Calculated properties

Within DFT-PBEsol, trigonal CoNi<sub>2</sub>In<sub>2</sub> intermetallic [P3m1] is found to have a V/N of 15.2 Å³/atom.
Within LC-ωPBE, rhombohedral indium gallium zinc oxide (InGaZnO<sub>4</sub>) [R3m] (uniaxially strained by -4.5% along [11-20]) is found to have a V/N of 11.3 Å³/atom.
Within DFT-HSE06, Y2Ag2Ga [Cmmm] is found to have a V/N of 22.6 Å³/atom.
trigonal Ga<sub>6</sub>Se<sub>5</sub>S [P3m1] (uniaxially strained by +0.8% along [1-100]) was studied in PET-OMAD-S+D3(BJ) (machine-learned potential), where its V/N equals 22.5 Å³/atom.
Within vdW-DF3-opt1, Zn3CdSn8 [Pm-3m] is found to have a V/N of 25.3 Å³/atom.
tetragonal Pd<sub>5</sub>Ge<sub>2</sub>Si<sub>3</sub> [P4/mmm] was studied in PET-OMAD-S (machine-learned potential), where its V/N equals 14.6 Å³/atom.
cubic HfRuRhIn intermetallic [F-43m] was studied in DFT-HSE06, where its V/N equals 16.4 Å³/atom.
Within r2SCAN+SOC, Mg2LaZnP3 [P63/mmc] is found to have a V/N of 22.7 Å³/atom.
monoclinic Au<sub>2</sub>Ag<sub>8</sub>InSn intermetallic [Cm] was studied in N12, where its V/N equals 18.0 Å³/atom.
Within vdW-DF2, cubic zirconium ruthenium antimonide (ZrRuSb) [F-43m] is found to have a V/N of 22.9 Å³/atom.
Within DFT-r2SCAN, CdZn2SSe2 [Imm2] is found to have a V/N of 23.5 Å³/atom.
cubic lithium nitride (Li<sub>3</sub>N) [Pm-3m] (uniaxially strained by +1% along [001]) was studied in DFT-PBEsol, where its V/N equals 14.4 Å³/atom. Measurements on unstrained Li3N (P6/mmm) find a volume of 11.36 Å³/atom (diffraction).
rhombohedral Al4C3 [R-3m] (+1% biaxial strain in the (10-10) plane) was studied in PET-OMAD-S (machine-learned potential), where its V/N equals 11.7 Å³/atom. Experimentally, unstrained Al4C3 (R-3m) has a volume of 11.42 Å³/atom (diffraction).
tetragonal gold gallium telluride (AuGaTe<sub>2</sub>) [I-42d] was studied in SOGGA11, where its V/N equals 31.5 Å³/atom.
Within DFT-PBEsol, BaRaZrSnO6 [F-43m] is found to have a V/N of 14.5 Å³/atom.
rhombohedral MgSnGe<sub>2</sub>O<sub>6</sub> [R3] was studied in DFT (LDA) (remark: doubtful: it relaxed to a cell whose proportions differ from the given one's by over 8%), where its V/N equals 12.6 Å³/atom.
Within r2SCAN+rVV10, rhombohedral Pb<sub>5</sub>S<sub>4</sub>Te [R-3m] is found to have a V/N of 27.7 Å³/atom.
Within r2SCAN+SOC, hexagonal LaNi<sub>3</sub>Cu<sub>2</sub> intermetallic [P6/mmm] is found to have a V/N of 14.5 Å³/atom.
tetragonal barium silver gold arsenide (Ba<sub>2</sub>AgAu<sub>4</sub>As<sub>3</sub>) [P-4m2] was studied in PBEsol+D3(BJ), where its V/N equals 21.8 Å³/atom.
trigonal strontium zinc germanide (SrZn<sub>2</sub>Ge<sub>2</sub>) [P-3m1] was studied in WC, where its V/N equals 22.3 Å³/atom.
Within DFT-HSE06, cubic MgTiPtPd intermetallic [F-43m] is found to have a V/N of 15.5 Å³/atom.
Within DFT-r2SCAN, orthorhombic iron palladium nickel boride (FePdNi<sub>2</sub>B<sub>2</sub>) [Fmm2] (remark: not the ground state) is found to have a V/N of 9.6 Å³/atom.
Within DFT-HSE06, orthorhombic tin lead silicide (Sn<sub>2</sub>Pb<sub>3</sub>Si<sub>3</sub>) [Cmm2] (biaxially strained by -0.5% in the (001) plane) is found to have a V/N of 30.5 Å³/atom.
KNaCdO2 [C2/m] was studied in DFT-PBEsol, where its V/N equals 17.0 Å³/atom.
Within DFT-PBEsol, trigonal Mg<sub>2</sub>SSe [P3m1] is found to have a V/N of 24.3 Å³/atom.
orthorhombic Au<sub>6</sub>LiAg intermetallic [Cmmm] (uniaxially strained by -1.5% along [010]) was studied in DFT-PBEsol, where its V/N equals 16.5 Å³/atom.
Within revPBE0, monoclinic Sr<sub>2</sub>SiO<sub>4</sub> [P2<sub>1</sub>/m] is found to have a V/N of 15.3 Å³/atom.
Within PBEsol+D3, NaLi3Se2 [P-4m2] is found to have a V/N of 19.1 Å³/atom.
Within vdW-DF-C09, orthorhombic zirconium hafnium nitride (Zr<sub>2</sub>HfN<sub>3</sub>) [Immm] is found to have a V/N of 11.8 Å³/atom.
tetragonal MoRh<sub>2</sub>Al intermetallic [P4/mmm] was studied in DFT-HSE06, where its V/N equals 13.6 Å³/atom.
tetragonal yttrium zirconium niobium germanide (YZrNb<sub>2</sub>Ge<sub>2</sub>) [P4mm] was studied in HSEsol, where its V/N equals 19.3 Å³/atom.
Within DFT-HSE06, orthorhombic LaPt<sub>2</sub>ZnAg intermetallic [F222] is found to have a V/N of 20.3 Å³/atom.